We ran DFT (PBEsol) on LuRhF6 in R-3 (remark: doubtful) and found that its volume is 14.9 Å³ per atom.
When orthorhombic Ag2Bi2SeSF4 in No. 38 is calculated with PET-MAD-S 1.6 (machine-learned potential), the volume is 20.6 Å³ per atom.
When triclinic ZnGa2Se3Te in No. 1 is calculated with PET-OMAD-S (machine-learned potential), the volume is 25.1 Å³ per atom.
When 3R-molybdenum ditelluride (at 6 GPa) is calculated with r2SCAN+rVV10, the volume is 23.2 Å³ per atom. Experimentally, MoTe2 (P63/mmc) at ambient pressure has a volume of 24.96 Å³/atom (diffraction).
When fluorite-type strontium chloride in No. 225 is calculated with optB88-vdW, the volume is 28.6 Å³ per atom. When it is measured, the volume is 28.23 Å³/atom (diffraction).
We ran r2SCAN meta-GGA on NiPdCu8In2 in Immm and found that its volume is 13.3 Å³ per atom.
When CdHgSTe in Pmm2 (+0.8% biaxial strain in the (001) plane) is calculated with PET-MAD-S 1.6 (machine-learned potential), the volume is 30.3 Å³ per atom.
When tetragonal La-Cu-Zn-Al compound La2CuZnAl6 in No. 99 is calculated with DFT (PBEsol), the volume is 19.5 Å³ per atom.